PET-OMat-S (machine-learned potential) gives TaRu2RhAl2 (space group P4mm) a C44 of 92.18 GPa, an isotropic Poisson ratio (VRH) of 0.296, an isotropic aggregate V$_{P}$ of 5.660 km s⁻¹, an isotropic aggregate V$_{S}$ of 3.045 km s⁻¹ and a Θ$_{D}$ (elastic) of 414.8 K.
r2SCAN gives CsRbCaFeH$_{6}$ (space group #156) an E$_{f}$ of -0.28 eV/atom.
PBEsol predicts that YSO (space group #1) has a hole conductivity effective mass (directional harmonic mean) of 1.564 m_e and a configurational energy relative to the ordered Cm structure containing 82% unlike pairs of -144.2 meV/atom.
MACE-MPA-0 (machine-learned potential) predicts that cubic InFe₂U (space group #225) has a mean atomic volume of 16.9 A^3/atom.
SevenNet-l3i5 (machine-learned potential) predicts that Y$_{3}$Pt$_{2}$AuIn$_{3}$ (space group #189) has an isotropic shear modulus μ (Hill approximation) of 22.53 GPa, an aggregate Young's modulus Y (VRH) of 62.40 GPa, a C11 of 134.3 GPa, a C12 of 90.89 GPa, a C13 of 75.71 GPa and a C33 of 90.48 GPa.
r2SCAN predicts that MgPd$_{4}$Cu$_{4}$ (space group #139) has a mean atomic volume of 13.6 A^3/atom.
r2SCAN predicts that Ti$_{4}$C$_{3}$Bi (space group #166) has a mean atomic volume of 13.1 A^3/atom.
LDA gives ThFe2Si2 (space group I4/mmm) (-3.6% uniaxial strain along [100], other dimensions held) a DOS near E$_{F}$ (about ±0.2 eV) of 0.616 states/eV per atom.
In the lab, Co3HoB2 (P6/mmm) shows a volume of 10.99 Å³/atom (diffraction). PBEsol gives hexagonal Co₃HoB₂ (space group #191) a mean atomic volume of 10.4 A^3/atom.
AM05 gives Ti$_{3}$VFe$_{4}$ (space group #123) a calculated electronic band gap of 0.00 eV.
PET-OMat-S (machine-learned potential) predicts that CdRuGa (space group #63) has a lowest zone-centre optic mode frequency (negative when imaginary) of 32.69 1/cm.
rVV10 gives P$_{4}$S$_{9}$ (space group #14) a hole conductivity effective mass (directional harmonic mean) of 3.150 m_e.
rev-vdW-DF2 gives W$_{3}$VS$_{8}$ (space group #187) a mass density of 6.690 g/cm³, a mean NN distance of 2.400 Å, a lattice parameter along the a axis of 3.172 Å, a lattice parameter c of 24.47 Å and a mean bond length between the S site and its 3 nearest neighbours of 2.400 Å.
PBEsol gives Y2FeC (space group Immm) (spins ferromagnetic) a lattice parameter along the a axis of 3.497 Å, a unit-cell parameter b of 3.647 Å, a lattice parameter c of 12.60 Å, a mass density of 5.076 g/cm³ and a mean NN distance of 2.113 Å.
PBEsol predicts that Na$_{4}$CdAs$_{2}$ (space group #166) (remark: doubtful) has a static k value of 10.5.
PET-OMAD-S (machine-learned potential) gives LaY$_{5}$Bi$_{6}$ (space group #12) a mean atomic volume of 31.3 A^3/atom.